Calculated properties

When an isolated sheet of Ge$_2$NBr (Pmn2$_1$, orthorhombic) (layer number N = 1) is calculated with rVV10, the E$_{vac}$ − E$_{VBM}$ is 5.67 eV. When the (101) surface of Cu$_2$TlSe$_2$ (I4/mmm, tetragonal) (11.0 Å thick layer) is calculated with r²SCAN (remark: doubtful: it includes the strain energy of another functional's geometry), the surface energy is 0.36 J/m^2. We ran GGA-PBE on the neutral Ta vacancy (VTa) (3-fold site) in Ta$_2$NbN$_3$ (P$\bar{6}$, hexagonal) (36-atom supercell, referenced to the pure elements) and found that its defect formation energy is 4.49 eV. When the (11$\bar{2}$0) surface of MnHgSeTe (P3m1, trigonal) (8.8 Å thick layer) is calculated with GGA-PBEsol (remark: not the ground state), the surface energy is 0.25 J/m^2. When an isolated sheet of MoW$_2$S$_3$Se$_3$ is calculated with Stillinger-Weber (force field) (remark: doubtful: the cell and its end members may not have kept one structure), the mixing energy relative to isostructural WSSe and MoSSe sheets is 0.046 meV per atom. When antifluorite dipotassium hexachloroplatinate (Fm$\bar{3}$m, cubic) is calculated with PET-OMat-S (machine-learned potential), the volume per atom is 27.9 Å³/atom. Experimentally, it has a volume of 25.00 Å³/atom (20 K, diffraction). When the (11$\bar{2}$0) surface of CoNiAs$_2$ (P$\bar{3}$m1, trigonal) (7.2 Å thick layer) is calculated with GGA-PBE, the work function is 4.95 eV. When YSc3InN5 (Imm2) is calculated with LDA, the computed largest gap near E$_F$ is 0.564 eV and the computed ε(lowest unoccupied) − ε(highest occupied) is 0.564 eV. When Nb$_2$Cr$_2$CN (P4mm, tetragonal) is calculated with SevenNet-l3i5 (machine-learned potential), the heat of formation is -0.54 eV atom⁻¹. When Te on the Se site (TeSe) (site 3 of 4) in InGa$_3$Se$_4$ (P3m1, trigonal) (1 of 16 replaced) is calculated with PBE+D3(BJ), the lattice parameter along the a axis is 3.848 Å, the unit cell dimension c is 16.17 Å, the ⟨d$_{NN}$⟩ (dopant site, 3-fold coordination) is 2.781 Å and the ΔV/V (per-atom volumes) is 1.445 %. When NaO3Br (P213) is calculated with r²SCAN, the hole effective mass (harmonic mean over directions) is 6.346 m_e. We ran r²SCAN on TiGeSi$_2$N$_4$O$_2$ (P1, triclinic) (remark: doubtful) and found that its hole effective mass (harmonic mean over directions) is 1.764 m_e. When Sc2AlGaO6 (R3) is calculated with MACE-MPA-0 (machine-learned potential), the volume per atom is 10.5 Å³/atom. When the neutral H vacancy (VH) (2-fold site) in BaTiTe$_2$H$_2$ (Pmm2, orthorhombic) (+0.75% biaxial strain in the (100) plane of the ordered structure, 24-atom supercell) is calculated with GGA-PBE, the mean outward relaxation of the nearest neighbours around the defect is 0.310 Å and the displacement d$_{max}$ of the most displaced host atom is 0.312 Å. We ran HSE06@PBE on the (10$\bar{1}$0) surface of wurtzite cadmium monosulfide (P6$_3$mc, hexagonal) (3.6 Å thick layer) and found that its E$_{vac}$ − E$_{VBM}$ is 6.36 eV. In the lab, CdS (P63mc) shows an ionisation energy of 7.26 eV (photoemission). When the (111) surface of gamma′-TiCo$_3$ (10.2 Å thick layer) is calculated with r²SCAN (remark: doubtful), the net magnetic moment μ is 0.75 μB/atom. When a neutral C-on-N antisite in HfZrCN (P3m1) (36-atom cell, from the pure elements) is calculated with GGA-PBEsol, the defect formation energy is 2.34 eV. When the neutral O vacancy (VO) (site 2 of 3) in TaNb$_3$O$_8$ (Cmmm, orthorhombic) (24 atoms/cell) is calculated with GGA-PBEsol, the density of states within about 0.4 eV of the Fermi energy is 0.291 states/eV per atom. We ran GGA-PBEsol on a neutral C antisite on the Si site (CSi) (site 2 of 3) in moissanite-6H (carborundum) (48-atom host supercell, C-rich regime) and found that its defect formation energy is 3.22 eV. When Ga on the Si site (GaSi) in SiGe$_2$N$_4$ (P2$_1$/m, monoclinic) (1 of 4 replaced) is calculated with PBE+D3 (remark: doubtful: the moment doesn't fit the electron count, so bands are partly filled on this k-mesh), the net spin magnetisation per cell is 0.777 Bohr magnetons and the maximum site-projected spin moment is 0.213 Bohr magnetons. When the (111) surface of antifluorite dimagnesium stannide (Fm$\bar{3}$m, cubic) (3.9 Å thick layer) is calculated with PBE+D3(BJ), the surface energy is 0.70 J/m^2. When S on the P site (SP) in InGaPAs (Pmm2, orthorhombic) (1 of 8 replaced) is calculated with GGA-PBEsol, the lattice parameter along the a axis is 4.096 Å, the lattice constant b is 4.079 Å, the unit cell dimension c is 5.789 Å, the ⟨d$_{NN}$⟩ (dopant site, 4-fold coordination) is 2.556 Å and the ΔV/V (per-atom volumes) is 1.037 %. We ran GGA-PBEsol on Ge$_2$BiSbTeSe$_4$ (Cm, monoclinic) and found that its volume per atom is 26.6 Å³/atom. When the (11-20) surface of PtPd2Bi3 (R-3c) (7.4 Å film) is calculated with GGA-PBE, the work function is 4.29 eV.